First-principles data

At the PET-OMat-S (machine-learned potential) level, indium thallium gallium selenide (InTl2GaSe4) (P2/m) shows a wavenumber of the lowest-lying optical phonon at the Brillouin zone centre (negative if imaginary) of 23.82 1/cm.
At the SevenNet-l3i5 (machine-learned potential) level, intermetallic TaNb5Mo6Al4 (C2) shows a G_H of 73.41 GPa, a VRH-averaged elastic modulus E of 194.3 GPa, a polycrystalline Poisson's ratio ν (Hill average) of 0.324, a longitudinal wave speed c_L in a polycrystal of 5.805 km/s, a v_t (polycrystal) of 2.964 km/s and a θ_D from the mean sound velocity of 388.3 K.
At the DFT (LDA) level, SnSi9 (I-4m2) (on the lattice of GeSi9) (remark: doubtful: the gap is so narrow that the bands may be crossed or inverted) shows a theoretical E_gap of 0.1 eV.
At the optB86b-vdW level, tantalum niobium vanadium nitride (Ta3Nb2VN6) (P3) shows a N(E) within ~0.4 eV of E_F of 0.156 states/eV per atom.
According to DFT-PBEsol, intermetallic RuRh2CoAl4 (P4mm) (-0.75% (001) biaxial strain) has a volume of 13 Å^3/atom.
At the DFT-PBEsol level, titanium palladium silicide (TiPdSi2) (Pmc2_1) (-1.2% uniaxial strain parallel to [001]) shows a maximum distance from Ti to its first-shell neighbors of 2.814 angstrom and a mean transverse strain ε_trans of 0.403 %.
According to SevenNet-l3i5 (machine-learned potential), B2 TiRu ((110) biaxial strain, ε_∥ = +1.6%, ε_⊥ = 0) has an E(ε) − E(0) of 11.83 meV/atom and a mean in-plane normal stress in the tension-positive convention of 7.785 GPa.
According to PET-MAD-S 1.6 (machine-learned potential), NaClF2 (R-3m) has a volume of 16 Å^3/atom.
According to DFT (LDA), ruthenium cobalt nickel silicide (RuCo2NiSi8) (C2/m) (at 9 GPa) has a N(E) within ~0.4 eV of E_F of 0.341 states/eV per atom.
According to DFT-r2SCAN, ZrTiSe4 (P-4m2) (at 0.5 GPa) has a theoretical direct band gap of 0.315 eV.
According to DFT-PBEsol, In4N3Cl3 (Cm) (+0.5% (001) biaxial strain) has a volume of 21 Å^3/atom.
According to CHGNet 0.3.0 (machine-learned potential), Ta2TiC3 (P-3m1) (-3.6% uniaxial strain along [0001]) has an E(ε) − E(0) of 8.697 meV/atom and a σ (uniaxial, tension positive) of -7.089 GPa.
According to WC, silver(I,III) oxide (P2_1/c) (-0.8% (001) biaxial strain) (remark: doubtful) has a volume of 13 Å^3/atom. Experiment gives unstrained AgO (P21/c) a volume of 13.25 Å³/atom (diffraction).
At the DFT-r2SCAN level, pyrite-type PtSb2 (Pa-3) shows a ΔE_f of -0.5 eV/atom. In experiments on it, the formation enthalpy is -159.6 kJ/mol (powder, high-temperature direct synthesis calorimetry).
At the DFT-PBE level, nitratine (sodium nitrate) (R-3c) (-1.5% (11-20) biaxial strain) shows a volume of 13 Å^3/atom. In experiments on unstrained NaNO3 (R-3c), the volume is 12.50 Å³/atom (diffraction).
According to MACE-MPA-0 (machine-learned potential), lead tin titanium oxide (Pb2SnTiO6) (P4/mmm) has a wavenumber of the lowest-lying optical phonon at the Brillouin zone centre (negative if imaginary) of -166.1 1/cm.
According to DFT-PBEsol, Cr2MoO9 (P4/mmm) (at 2.5 GPa) has a volume strain ε_V of -1.141 %.
According to DFT-PBEsol, lanthanum yttrium nitride (LaY3N4) (Cmmm) (-2% (001) biaxial strain) has a unit cell dimension a of 6.887 angstrom, a lattice parameter b of 9.722 angstrom, a lattice parameter c of 3.546 angstrom, a D_calc of 6.457 g/cm³, an average nearest-neighbor distance ⟨d_NN⟩ of 2.415 angstrom and a shortest N–neighbor distance in the first coordination shell of 2.377 angstrom.
According to PBE+U, Fe3MnSiO7 (P6_3) has a magnetic moment of 0.0 μB per atom.
At the PBE0@PBE level, rock-salt NaBr (Fm-3m) (+1% uniaxial strain along [001]) shows a theoretical direct band gap of 5.937 eV. Experiment gives unstrained NaBr (Fm-3m) a band gap of 7.1 eV.
According to PBE+D3(BJ), Ga4TeSeS2 (P3m1) has a harmonic average of the effective mass of holes over crystal directions of 0.260 m_0, a G_H of 20.02 GPa, a VRH-averaged elastic modulus E of 49.48 GPa, a single-crystal elastic constant C11 of 92.68 GPa and a single-crystal elastic constant C12 of 24.12 GPa.
At the PET-OMAD-S (machine-learned potential) level, luzonite Ga3AlAs4 (at 4 GPa) shows a volume of 22 Å^3/atom.
At the MACE-MPA-0+D3(BJ) (machine-learned potential) level, magnesium cadmium zinc oxide (MgCd2ZnO4) (Cm) shows a wavenumber of the lowest-lying optical phonon at the Brillouin zone centre (negative if imaginary) of 62.29 1/cm.
According to DFT-PBE, lithium arsenide (P6_3/mmc) (remark: without LO-TO splitting) has a highest Γ-point phonon frequency of 456 1/cm.